Calculated properties

Experiment gives IrSn2 (Fm-3m) a volume of 21.22 Å³/atom (diffraction). Within PET-MAD-S 1.6 (machine-learned potential), IrSn2 in Fm-3m is found to have a volume per atom of 22 A^3/atom. GaAlIn2O6 in No. 146 (pressurized to 6 GPa) was studied in GGA-PBEsol, where its hole effective mass (harmonic mean over directions) equals 1.652 m₀. Within revPBE, InNaBr4 in No. 166 is found to have a calculated band-gap energy of 0.7 eV. AlIn2As2Sb in No. 44 was studied in PBE+D3, where its ΔE_f equals -0.2 eV atom⁻¹. Within GFN1-xTB (tight binding), MoSSe in No. 156 (remark: doubtful: it relaxed to a cell whose proportions differ from the given one's by over 8%) is found to have a volume per atom of 19 A^3/atom. Bi2Se in No. 164 was studied in PBEsol+D3(BJ), where its electronic density of states near the Fermi level (within about 0.4 eV) equals 0.489 states/eV per atom. Within GGA-PBEsol, GaCr2As in No. 4 ([100], [010] shear strain component = +4.5%) is found to have a magnetic moment per atom of 0.3 μB/atom. Within r²SCAN, Ga2AlN3 in P3m1 (+3% biaxial strain in the (0001) plane, other dimensions held) is found to have a hole effective mass (harmonic mean over directions) of 0.481 m₀. Pt2SnSe6 in No. 164 (ε_[1-100] = -0.8%, uniaxial) was studied in PBE+D3(BJ), where its electronic density of states near the Fermi level (within about 0.2 eV) equals 0.163 states/eV per atom, its energy relative to the unstrained structure equals 0.411 meV atom⁻¹ and its uniaxial normal stress (compression negative) equals -0.789 GPa. Measurements on unstrained ZrGeTe (P4/nmm) find a volume of 21.42 Å³/atom (diffraction). Within PET-OMat-S+D3(BJ) (machine-learned potential), ZrGeTe in P4/nmm (+2.4% uniaxial strain along [001]) is found to have a volume per atom of 21 A^3/atom. NbTaSc2N4 in No. 187 (P-6m2 configuration, 20% heteroatomic pairs) was studied in GGA-PBE, where its calculated density equals 7.897 g/cm^3, its mean nearest-neighbour (NN) spacing equals 2.203 Å, its a equals 3.090 Å and its length of lattice vector c equals 21.35 Å. Within GGA-PBE, Sc3Y2N5 in No. 12 (remark: doubtful: so small a gap may close between the k-points) is found to have a calculated band-gap energy of 0.0 eV. Within PET-OMAD-S (machine-learned potential), BiAu5 in No. 155 is found to have a volume per atom of 19 A^3/atom. A sheet of ScSbSe2Te (+1% biaxial strain in its plane) was studied in GGA-PBEsol (remark: doubtful), where its electron affinity χ equals 4.2 eV. Within r²SCAN, SnHfCa2O6 in No. 12 is found to have an average Ca-site bond length (5 nearest neighbors) of 2.410 Å. Ge8SiC in Imm2 was studied in LDA, where its ΔE_f equals 0.3 eV atom⁻¹. Within r²SCAN, SnSi9 in No. 160 is found to have a volume per atom of 21 A^3/atom. Within PBE0, SnSi2O6 in C2 (at 6 GPa) is found to have a calculated E_g (direct) of 6.128 eV. zinc-blende InSb (uniaxially strained by +1% along [111], zero transverse strain) was studied in PET-MAD-S 1.6 (machine-learned potential), where its energy relative to the unstrained structure equals 0.963 meV atom⁻¹ and its uniaxial normal stress (compression negative) equals 0.842 GPa. When GeO2 (P3221) is measured, the band gap is 6.6 eV (hexagonal, quartz type). α-quartz GeO2 in No. 154 was studied in PBE0@PBE, where its calculated band-gap energy equals 6.1 eV. InGaCdO4 in R3m (on the lattice of InGaZnO4) was studied in GGA-PBEsol, where its mean nearest-neighbour (NN) spacing equals 1.968 Å and its average Cd-site bond length (4 nearest neighbors) equals 2.090 Å. Within GGA-PBE, a sheet of SnSb2S2Te2 is found to have a calculated E_g (direct) of 0.474 eV. Within PET-MAD-S 1.6 (machine-learned potential), NiTiSi2 in No. 123 (ε_[001] = +0.8%, uniaxial) is found to have a volume per atom of 13 A^3/atom. Within r²SCAN, InB5P6 in Cm is found to have an electronic density of states near the Fermi level (within about 0.4 eV) of 0.088 states/eV per atom.